YNi3Al9 (R32): theory against experiment

### Formation energy
| source | value | notes |
|---|---|---|
| lab | -611 kJ/mol, or -0.4871 eV/atom | formation enthalpy, high-temperature direct synthesis calorimetry |
| r2SCAN | -0.553 eV/atom | calculated |

### Debye temperature
| source | value | notes |
|---|---|---|
| lab | 566 K | ordered ErNi3Al9 type, rhombohedral, calorimetric, relaxation calorimetry |
| r2SCAN | 599 K | calculated |